Calculated properties

formula; space group; case; experiment; theory; electrical resistivity at 300 K [μΩ·cm]
trigonal dititanium carbide; R-3m; -; -; r²SCAN; 29.7
RuB2; Pmmn; -; resistivity = 22.5 μΩ cm (orthorhombic layered, puckered boron honeycomb, 315 K, electrical transport); r²SCAN; 28.9
NbTiC2; Pmmn; on the lattice of ZrTiC2; -; GGA-PBEsol; 27.5
Mg3Ca; Pm-3m; on the lattice of Mg3Y; -; r²SCAN; 7.2